Compound & Space group & System & Method & Remark & Result & measured \\
\hline
Ca6Se3O2 & No. 12 & -1% (001) biaxial strain & GGA-PBEsol & - & V/N 21.8 Å³ per atom & - \\
Cd2SnGeAs4 & No. 121 & - & GGA-PBEsol & - & single-crystal elastic constant C33 82.61 GPa; single-crystal elastic constant C44 32.00 GPa; Poisson's ratio (Voigt–Reuss–Hill average) 0.321; polycrystalline P-wave velocity 3.966 km s⁻¹; speed of sound (shear waves, polycrystal) 2.037 km s⁻¹; elastic Debye temperature θD 227.9 K & - \\
In6N2PAs3 & No. 156 & - & LDA & - & DOS within ~0.4 eV of EF 0.106 states/eV per atom & - \\
calcium oxide (CaO) & - & +2% (110) biaxial strain & PET-OMat-S+D3(BJ) (machine-learned potential) & without LO-TO splitting & highest optical phonon frequency at Γ 272 cm⁻¹ & unstrained CaO (Fm-3m): highest zone-centre phonon = 311 cm⁻¹ \\
Pd2AgSn & No. 123 & - & PBEsol+DMFT & - & max. long-lived d moment (PM state) 0.011 Bohr magnetons; largest instantaneous d-shell magnetic moment 0.644 Bohr magnetons; m*/m_band 1.015 & - \\
Sr2AuAl & R3m & on the lattice of Sr2PdAl & r²SCAN & - & mean nearest-neighbour distance 2.937 Å; average of the 3 shortest interatomic distances from the Au site 2.530 Å & - \\
VMoSi4 & No. 12 & - & HSE12 & - & V/N 12.8 Å³ per atom & - \\
Ba2GaO3Br & No. 129 & fixed Ba2InO3Br cell & r²SCAN & without LO-TO splitting & highest optical phonon frequency at Γ 645 cm⁻¹ & - \\
Sr2NiO3 & Immm & - & HSE & doubtful: it includes the strain energy of another functional's geometry & formation energy per atom -2.35 eV per atom & - \\
TiCu2Ga & No. 123 & - & GGA-PBEsol & - & polycrystalline P-wave velocity 5.212 km s⁻¹; speed of sound (shear waves, polycrystal) 2.523 km s⁻¹; elastic Debye temperature θD 355.1 K & - \\
Al2SSeTe & No. 8 & fixed Ga2SSeTe cell & DD-RSH-CAM & - & calculated bandgap 2.57 eV & - \\
AgCu2I4 & P-42m & -2.4% biaxial strain in the (001) plane & r²SCAN & - & V/N 32.1 Å³ per atom & - \\
Al5P3As2 & No. 5 & - & MACE-MPA-0 (machine-learned potential) & - & incompressibility 93 GPa & - \\
TiS2 & P63mc & - & HSE06+D3(BJ) & - & calculated bandgap 0.54 eV & TiS2 (P-3m1): band gap = 0.3 eV (give or take 0.1, an indirect gap, at an unstated temperature, by angle-resolved photoemission, on a nearly stoichiometric sample) \\
barium zirconium sulfide (BaZrS3) & No. 65 & - & r²SCAN+SOC & - & formation energy per atom -2.11 eV per atom & - \\
LiFeO3 & No. 148 & - & MACE-MPA-0+D3(BJ) (machine-learned potential) & - & V/N 9.8 Å³ per atom & - \\